Simulation summary

Calculations on Ca2Ir2Si2B (space group C2/m) with DFT (r2SCAN) yield a mean atomic volume of 17.7 Å³/atom.
With DFT (r2SCAN), we obtain for hexagonal perovskite BaNiO3 a mean atomic volume of 13.2 Å³/atom. In the lab, it shows a volume of 13.20 Å³/atom (diffraction).
With DFT (r2SCAN), we obtain for Pt2CuAl (space group P4/mmm) a mean atomic volume of 13.8 Å³/atom.
Calculations on ScAlO3 (space group P63cm) with r2SCANh yield a mean atomic volume of 10.2 Å³/atom. Experiment gives ScAlO3 (Pnma) a volume of 9.30 Å³/atom (283 K, diffraction).
With r2SCANh, we obtain for Ba2LuSbO6 (space group Fm-3m) a mean atomic volume of 14.5 Å³/atom.
Calculations on Cu2Ge (space group P63/mmc) with DFT (r2SCAN) yield a mean atomic volume of 13.3 Å³/atom.
Calculations on Ru6Ga5Ge (space group Cmmm) with DFT (r2SCAN) yield a mean atomic volume of 13.5 Å³/atom.
With DFT (r2SCAN), we obtain for CsH2PO3 (space group P2_1/c) a mean atomic volume of 16.2 Å³/atom. In the lab, it shows a volume of 16.09 Å³/atom (150 K, diffraction).
Calculations on Ti2TaMo2 (space group R-3m) with DFT (r2SCAN) yield a mean atomic volume of 16.4 Å³/atom.
With DFT (r2SCAN), we obtain for Na5BiO5 (space group C2/m) a mean atomic volume of 13.7 Å³/atom.
With r2SCAN+rVV10, we obtain for Ca2BiF (space group P4/nmm) a mean atomic volume of 23.9 Å³/atom.
Calculations on Ag2FeI4 (space group I-42m) with r2SCANh yield a mean atomic volume of 37.5 Å³/atom.